Co3Sb4O6F6 (I-43m): calculated and measured properties

Volume: calculated: DFT-PBE 14.92 Å³/atom; PBE+U 14.99 Å³/atom; DFT-r2SCAN 14.4 Å³/atom | experiment: 14.38 Å³/atom (293 K, diffraction)
Lattice constant a: calculated: PBE+U 8.29 Å | experiment: 8.176 Å (293 K, diffraction)